With r²SCAN, we obtain for YSc3InN5 (space group Imm2) a CBM effective mass of 0.34 mₑ.
Calculations on Ti<sub>2</sub>CrPt (space group Ama2) with MACE-MPA-0 (machine-learned potential) (remark: not the ground state) yield a ΔE<sub>f</sub> of -0.52 eV/atom.
Calculations on NaHfPO<sub>5</sub> (space group C2/c) with r²SCAN (remark: doubtful) yield a harmonic mean of the directional hole effective masses of 0.904 mₑ.
With mBEEF, we obtain for InAl3N2As2 (space group Cm) (at 6 GPa) (remark: doubtful: the average over energy may be far from the value at the Fermi level itself, and can even change the other way) a density of states within about 0.2 eV of the Fermi energy of 0.039 states/eV per atom.
With PET-OMat-S (machine-learned potential), we obtain for In<sub>4</sub>Al<sub>3</sub>N<sub>2</sub>As<sub>5</sub> (space group R3m) a wavenumber of the lowest-lying optical phonon at the Brillouin zone centre (negative if imaginary) of -36.19 cm^-1.
Calculations on AgCuHgGeSe<sub>4</sub> (space group Aem2) with r²SCAN yield a ΔE<sub>f</sub> of -0.23 eV/atom.
With HSE06+D3, we obtain for CClN (space group Pmmn) a V/N of 21.5 Å³/atom. Measurements on it find a volume of 21.63 Å³/atom (diffraction).
Calculations on NaBaTeF (space group P4/nmm) with LMBJ yield a calculated smallest direct gap of 3.939 eV.
Calculations on ZnPbSSe (space group R3m) with PBEsol yield a wavenumber of the lowest-lying optical phonon at the Brillouin zone centre (negative if imaginary) of 62.03 cm^-1.
With WC, we obtain for Ca<sub>2</sub>WO<sub>4</sub> (space group I4/mmm) a density of states within about 0.2 eV of the Fermi energy of 0.353 states/eV per atom.
Calculations on SrCa3SiGe (space group Pm) with PBEsol yield a V/N of 28.2 Å³/atom.
Calculations on Sc3Fe2RuSi3 (space group Amm2) with PBEsol+DMFT yield a largest screened d-shell local moment in the paramagnetic phase of 0.410 μ_B, a largest equal-time local magnetic moment of any d shell of 1.762 μ_B and a quasiparticle mass renormalization of 1.525.
With r²SCAN, we obtain for FeCuSi (space group Cmcm) (at 4 GPa) a magnetic moment per atom of 0.00 μB per atom.
With MACE-MPA-0 (machine-learned potential), we obtain for Sc10FeRu (space group P-1) a V/N of 22.1 Å³/atom.
With r²SCAN, we obtain for boron phosphide (BP) (space group P4<sub>2</sub>/mnm) a calculated E<sub>g</sub> of 0.56 eV. In the lab, BP (F-43m) shows a band gap of 2.0 eV (300 K).
Calculations on PtSn<sub>4</sub>S<sub>8</sub>Se<sub>2</sub> (space group P3m1) with r²SCAN+rVV10 yield a CBM effective mass of 0.56 mₑ.
Calculations on Ta2Cr3 (space group I4/mmm) with PBEsol yield a density of states within about 0.2 eV of the Fermi energy of 0.683 states/eV per atom.
With r²SCAN, we obtain for HgZn4S2Te3 (space group R3m) a V/N of 26.1 Å³/atom.
Calculations on Y<sub>3</sub>Pd<sub>2</sub>Mg<sub>4</sub> (space group C2/m) with PET-OMAD-S (machine-learned potential) yield a bulk modulus K of 50 GPa.
Calculations on WC-type ruthenium monoboride (ε = +1.6% along [11-20], all other strain components zero) with TPSS yield a calculated E<sub>g</sub> of 0.00 eV.
Calculations on In<sub>2</sub>Ge<sub>2</sub>S<sub>7</sub> (space group Fd-3m) with r²SCAN yield a V/N of 20.5 Å³/atom.
With r²SCAN, we obtain for RbNbP<sub>2</sub>O<sub>8</sub> (space group C2/m) a ΔE<sub>f</sub> of -2.66 eV/atom.
With LDA, we obtain for Ti<sub>4</sub>N<sub>3</sub> (space group I4/mmm) a density of states within about 0.2 eV of the Fermi energy of 0.561 states/eV per atom.
With r²SCAN+rVV10, we obtain for Ti<sub>2</sub>Nb<sub>2</sub>WRu<sub>3</sub> (space group P4/mmm) (remark: doubtful: it includes the strain energy of another functional's geometry) a relative energy vs. the P4mm ordering with 17% heteroatomic pairs of 77.41 meV per atom.
With HSE06, we obtain for Ba<sub>4</sub>PtAu (space group C2/m) a density of states within about 0.2 eV of the Fermi energy of 0.639 states/eV per atom.
With r²SCAN+D3(BJ), we obtain for Zr<sub>3</sub>SSe<sub>3</sub>Te<sub>2</sub> (space group P3m1) a density of states within about 0.2 eV of the Fermi energy of 0.181 states/eV per atom.
With MACE-MPA-0 (machine-learned potential), we obtain for Ta4Rh (space group I4/m) a V/N of 17.2 Å³/atom.
Calculations on VAgZn6 (space group P4/mmm) with PET-MAD-S 1.6 (machine-learned potential) (remark: doubtful: it relaxed to a cell whose proportions differ from the given one's by over 8%) yield a bulk modulus K of 101 GPa.
With PBEsol, we obtain for antimony pentoxide (Sb<sub>2</sub>O<sub>5</sub>) (space group C2/c) a ΔE<sub>f</sub> of -1.26 eV/atom. Experimentally, it has a formation enthalpy of -971.9 kJ/mol (298 K).
With LDA, we obtain for RbAlSbH (space group P63mc) a ΔE<sub>f</sub> of -0.40 eV/atom.
With PET-OMat-S (machine-learned potential), we obtain for Fe<sub>2</sub>NiB (space group Pnma) (shear strain of +4.5% between the [001] and [100] directions) a strain-induced change in total energy of 5.877 meV per atom and a τ<sub>shear</sub> of 4.297 GPa.
Calculations on Fe<sub>2</sub>Pt<sub>3</sub>Pd<sub>7</sub> (space group C2/m) (shear strain of +3.6% between the [010] and [100] directions) with HSE12s yield a magnetic moment per atom of 0.94 μB per atom.